{"formula": "Sr2MgIr4Sb3", "sg": "P-4m2, no. 115", "case": "substitutional Sn impurity at the Sb site (5-fold site), 1 out of 12", "xc": "DFT (r2SCAN)", "a-axis lattice constant [Å]": 4.378, "lattice constant c [Å]": 11.19, "doped-site bond distance d_avg, averaged over the 5 nearest neighbours [Å]": 2.664, "relative change in volume per atom [%]": 0.138}
{"formula": "monoclinic V6C5 (110) surface", "sg": "C2/m, no. 12", "case": "8.4 Å thick layer", "xc": "vdW-DF2", "work function Φ [eV]": 3.99}
{"formula": "TaNi3", "sg": "Pm-3n, no. 223", "case": "neutral Ni vacancy, 32-atom supercell", "xc": "hybrid DFT (HSE06)", "mean density of states in a window of roughly ±0.4 eV centred on EF [states/eV per atom]": 0.504}
{"formula": "RbScHgBr6", "sg": "P312", "xc": "DFT (r2SCAN)", "calculated largest eigenvalue gap in the neighborhood of the Fermi level [eV]": 2.458, "calculated energy gap between occupied and unoccupied states [eV]": 2.458}
{"formula": "Ni3Cu2Ga", "sg": "Cmmm, no. 65", "xc": "DFT (PBEsol)", "ΘD (elastic) [K]": 409.9}
{"formula": "CdHgZn3Te5", "sg": "Cm", "case": "(010) surface, 4.4 Å film", "xc": "r2SCAN+D3(BJ)+SOC", "remark": "doubtful: it includes the strain energy of another functional's geometry", "specific surface energy [J/m²]": 0.32}
{"formula": "IrSi", "sg": "P21/c", "case": "(100) surface, 8.4 Å film", "xc": "DFT (r2SCAN)", "work function Φ [eV]": 5.05, "observed": "IrSi (Pnma): work function = 5.08 eV (photoemission in UHV)"}
{"formula": "δ-molybdenum mononitride", "sg": "P63mc, no. 186", "case": "substitutional Pd impurity at the Mo site (site 1 of 2), 1 out of 16", "xc": "DFT (r2SCAN)", "remark": "doubtful: a reported test of magnetic order or of stability may not show what is said of it", "doped-site bond distance d_avg, averaged over the 6 nearest neighbours [Å]": 2.306}